At the HSE12 level, SrCo2Ga5 (space group Immm) shows a calculated E_gap of 0.0 eV. At the PBEsol level, PdS2 (space group Pnnm) shows a calculated E_gap of 0.0 eV. As measured, PdS2 (Pbca) has a band gap of 0.7 eV.